## Ca6Sn2NF (I4/mmm)
ωB97X results
calculated widest DOS gap near the Fermi level EF: 3.947 eV
calculated energy of the lowest unoccupied state relative to the highest occupied state: 3.947 eV

## Ag2PbGeS4 (Ama2)
HISS results
calculated widest DOS gap near the Fermi level EF: 2.985 eV
calculated energy of the lowest unoccupied state relative to the highest occupied state: 2.985 eV
measured: band gap = 1.68 eV (orthorhombic)

## Cd7HgS4Se4 (P1), neutral Se vacancy (site 2 of 4), simulation box of 32 atoms
DFT (LDA) results
calculated widest DOS gap near the Fermi level EF: 0.974 eV
calculated energy of the lowest unoccupied state relative to the highest occupied state: 0.974 eV

## indium gallium aluminum phosphide In2GaAlP4 (Pm)
WC results
calculated widest DOS gap near the Fermi level EF: 1.142 eV
calculated energy of the lowest unoccupied state relative to the highest occupied state: 1.142 eV
measured: Al0.25Ga0.25In0.5P (alloy, F-43m): band gap = 2.25 eV (disordered alloy, at direct-indirect crossover composition)

## reidite (ZrSiO4) (I41/a), Cd-for-Si substitution, 1 of 8 replaced
DFT-HSE06 results
calculated widest DOS gap near the Fermi level EF: 4.627 eV
calculated energy of the lowest unoccupied state relative to the highest occupied state: 0.000 eV
total spin moment ms of the cell: 2 μB
largest local magnetic moment (spin contribution): 0.257 μB
measured: undoped ZrSiO4 (phase not stated): band gap = 6.5 eV (approximate)

## Ca5As4P4 (C2/m), neutral interstitial Li atom, simulation box of 26 atoms
DFT-HSE06 results
calculated widest DOS gap near the Fermi level EF: 1.561 eV
calculated energy of the lowest unoccupied state relative to the highest occupied state: 0.000 eV

## Zn2GeO4 (I41/amd)
r²SCAN+D3(BJ) results
calculated widest DOS gap near the Fermi level EF: 2.152 eV
calculated energy of the lowest unoccupied state relative to the highest occupied state: 2.152 eV
measured: Zn2GeO4 (willemite, R-3): band gap = 4.6 eV

## TlSbSe2 (P1), neutral Se vacancy (site 3 of 4), simulation box of 32 atoms
SCAN+rVV10 results
calculated widest DOS gap near the Fermi level EF: 0.578 eV
calculated energy of the lowest unoccupied state relative to the highest occupied state: 0.578 eV
measured: undoped TlSbSe2 (monoclinic, P21): band gap = 0.82 eV (single crystal)

## ZnSeO3 (Pnma)
BLYP results
calculated widest DOS gap near the Fermi level EF: 3.771 eV
calculated energy of the lowest unoccupied state relative to the highest occupied state: 3.771 eV

## CdI2-type SiS2
rVV10 results
calculated widest DOS gap near the Fermi level EF: 1.309 eV
calculated energy of the lowest unoccupied state relative to the highest occupied state: 1.309 eV

## copper mercury iodide Cu2HgI4 (P-42m), Br-for-I substitution, 1 of 16 replaced
optB88-vdW results
calculated widest DOS gap near the Fermi level EF: 0.827 eV
calculated energy of the lowest unoccupied state relative to the highest occupied state: 0.360 eV
measured: Cu2HgI4 (I-42m): band gap = 1.96 eV (film, optical measurement)

## Pb2SnS2Te (P3m1), neutral S self-interstitial, simulation box of 36 atoms
DFT-HSE06 results
calculated widest DOS gap near the Fermi level EF: 1.026 eV
calculated energy of the lowest unoccupied state relative to the highest occupied state: 1.026 eV

## Li2ThTl2S4 (C2/m), Bi substituting for S (next to 1 Li), 1 in 16
DD-PBE0 results
remark: doubtful: the run may have ended in a false, metastable or unconverged electronic or spin state
calculated widest DOS gap near the Fermi level EF: 1.121 eV
calculated energy of the lowest unoccupied state relative to the highest occupied state: 0.000 eV
total spin moment ms of the cell: 0.500 μB
largest local magnetic moment (spin contribution): 0.191 μB

## magnesium zinc oxide Mg3Zn4O7 (Imm2), La-for-Mg substitution (site 2 of 2), 1 of 6 replaced
DFT-HSE06 results
calculated widest DOS gap near the Fermi level EF: 2.919 eV
calculated energy of the lowest unoccupied state relative to the highest occupied state: 0.000 eV

## In4Se3S, sheet
HISS results
calculated widest DOS gap near the Fermi level EF: 2.709 eV
calculated energy of the lowest unoccupied state relative to the highest occupied state: 2.709 eV

## fergusonite-type CaMoO4, Ge-for-Mo substitution, 1 of 4 replaced
DFT-HSE06 results
calculated widest DOS gap near the Fermi level EF: 2.742 eV
calculated energy of the lowest unoccupied state relative to the highest occupied state: 1.860 eV
total spin moment ms of the cell: 2 μB
largest local magnetic moment (spin contribution): 0.762 μB
measured: undoped CaMoO4 (tetragonal scheelite, I41/a): band gap = 3.79 eV (powder, UV-vis diffuse reflectance)